First-principles data

Formula & Space group & Case & experiment & Method & Remark & Result \\
\hline
trigonal WMoS$_{3}$Se & P3m1 & biaxially strained by +1.2% in the (0001) plane & - & LAK & - & average electron effective mass 0.41 m_e \\
orthorhombic Hf$_{3}$SiO$_{8}$ & Cmmm & Pmmn-type ordering & - & r2SCAN & - & formation energy from the elements -3.5 eV/atom \\
ZnCo2Te4 & Fd-3m & - & - & PBE & doubtful & formation energy from the elements -0.2 eV/atom \\
orthorhombic Ni$_{5}$Si$_{3}$ & Cmmm & - & - & PBE & without LO-TO splitting & highest optical phonon frequency at Γ 445 cm-1 \\
orthorhombic K$_{2}$Au$_{3}$ & Immm & biaxially strained by +1.2% in the (001) plane & - & PBEsol & - & DOS within ~0.2 eV of E$_{F}$ 0.207 states/eV per atom; average of the two in-plane principal stresses (tension taken as positive) 1.660 GPa \\
trigonal Ge$_{3}$Si & P3m1 & - & - & PBEsol & - & unit cell dimension a 3.960 angstrom; lattice constant c 13.05 angstrom; calculated density 4.609 g/cm3; average nearest-neighbour interatomic distance 2.425 angstrom; smallest first-neighbour distance of germanium 2.416 angstrom; largest Ge–ligand distance in the first coordination shell 2.470 angstrom \\
monoclinic NbMo$_{3}$ & P2/m & - & - & PET-OMAD-S (machine-learned potential) & - & mean atomic volume 16 A^3/atom \\
hexagonal close-packed Re & - & - & volume = 14.71 Å³/atom (diffraction) & PBEsol & - & mean atomic volume 15 A^3/atom \\
monoclinic Sr$_{2}$HfSnN$_{4}$ & C2/m & - & - & revPBE & - & formation energy from the elements -0.9 eV/atom \\
NbW$_{2}$S$_{5}$Se & - & freestanding sheet & - & PBEsol & - & DOS within ~0.2 eV of E$_{F}$ 0.359 states/eV per atom \\
PbCd2SSe2 & P-3m1 & - & - & PBE & - & Voigt–Reuss–Hill shear modulus 24.51 GPa; E$_{VRH}$ 64.52 GPa; elastic stiffness c11 88.22 GPa; elastic stiffness c12 43.16 GPa; elastic stiffness c13 43.20 GPa \\
zinc-blende WC & - & - & WC (P-6m2): shear modulus = 270 GPa (298 K), Young's modulus = 700 GPa (single crystal, whisker, along its axis) & RPBE & - & DOS within ~0.2 eV of E$_{F}$ 0.532 states/eV per atom; Fermi velocity averaged over the Fermi surface 4.367 10⁵ m/s; Voigt–Reuss–Hill shear modulus 28.64 GPa; E$_{VRH}$ 82.92 GPa; elastic stiffness c11 323.7 GPa; elastic stiffness c12 234.1 GPa \\
defect chalcopyrite CdGa$_{2}$Te$_{4}$ & - & +0.75% strain applied along the [001] axis & - & HSE06@PBE & - & theoretical direct band gap 1.652 eV \\
tetragonal BaPbRu$_{2}$O$_{6}$ & I$\bar{4}$2m & using the SrPbRu$_{2}$O$_{6}$ cell parameters & - & PBE & - & DOS within ~0.2 eV of E$_{F}$ 0.446 states/eV per atom; spin polarization near the Fermi level -19.06 %; largest atomic spin magnetic moment 1.215 Bohr magnetons \\
tetragonal K$_{3}$NbO$_{8}$ & I$\bar{4}$2m & biaxially strained by -2% in the (110) plane & - & PBEsol & - & mean atomic volume 15 A^3/atom \\
tetragonal WS$_{3}$ & P$\bar{4}$2$_{1}$m & - & - & rev-vdW-DF2 & - & mean atomic volume 31 A^3/atom \\
tetragonal K$_{2}$TaSbO$_{6}$ & P4/mmm & +3% strain applied along the [110] axis & - & r2SCAN & - & average strain perpendicular to the loading direction -0.676 % \\
monoclinic Ag$_{4}$PdCuSn$_{2}$ & Pm & - & - & PET-OMat-S (machine-learned potential) & without LO-TO splitting & highest optical phonon frequency at Γ 160 cm-1 \\
ordered In$_{0.5}$Ga$_{0.5}$AlSe$_3$ & Cm & +2.4% biaxial strain in the (001) plane, other dimensions held & - & GLLB-SC & doubtful & hole effective mass (harmonic mean over directions) 0.824 m_e \\
orthorhombic NbWO$_{4}$ & Cmmm & P = 6 GPa & - & PBEsol & - & mean atomic volume 11 A^3/atom \\
rhombohedral AlInN$_{2}$ & R$\bar{3}$m & +0.75% strain applied along the [0001] axis & - & SCAN & - & mean atomic volume 10 A^3/atom \\
hexagonal InScO$_{3}$ & P6$_{3}$/mmc & - & - & r2SCANh & - & theoretical direct band gap 3.540 eV \\
orthorhombic Ga$_{3}$PAs$_{2}$ & Imm2 & - & - & HSE06 & - & theoretical energy gap 1.9 eV \\
RuO2 & P42/mnm & - & volume = 10.45 Å³/atom (diffraction) & LAK & - & mean atomic volume 11 A^3/atom \\
PtCdC2 & P4/nmm & - & - & revPBE & doubtful: it includes the strain energy of another functional's geometry & formation energy from the elements 0.9 eV/atom \\
rhombohedral Rb$_{2}$TeCl$_{3}$Br$_{3}$ & R3m & - & - & PET-OMAD-S+D3(BJ) (machine-learned potential) & without LO-TO splitting & highest optical phonon frequency at Γ 265 cm-1 \\
triclinic PtSn$_{3}$P$_{2}$ & P1 & - & - & PET-MAD-S 1.6 (machine-learned potential) & - & mean atomic volume 23 A^3/atom \\
monoclinic Si$_{2}$CGe & Pm & - & - & PBE & - & DOS within ~0.2 eV of E$_{F}$ 0.163 states/eV per atom \\
bct Si & I4/mmm & - & Si (Fd-3m): volume = 20.02 Å³/atom (298 K, diffraction) & GFN1-xTB (tight binding) & - & mean atomic volume 23 A^3/atom \\
trigonal Cd$_{2}$SeTe & P3m1 & - & - & GW (G0W0 from PBE) & - & theoretical direct band gap 0.943 eV \\
orthorhombic Hf$_{2}$SnGeO$_{8}$ & Cmmm & - & - & mBJ & - & hole effective mass (harmonic mean over directions) 2.148 m_e \\
orthorhombic Ba$_{2}$SrTi$_{3}$O$_{9}$ & Cmmm & -0.75% strain applied along the [001] axis & - & PBE & - & unit cell dimension a 5.664 angstrom; b 16.98 angstrom; lattice constant c 3.964 angstrom; calculated density 5.662 g/cm3; average nearest-neighbour interatomic distance 2.153 angstrom; smallest first-neighbour distance of titanium 1.982 angstrom \\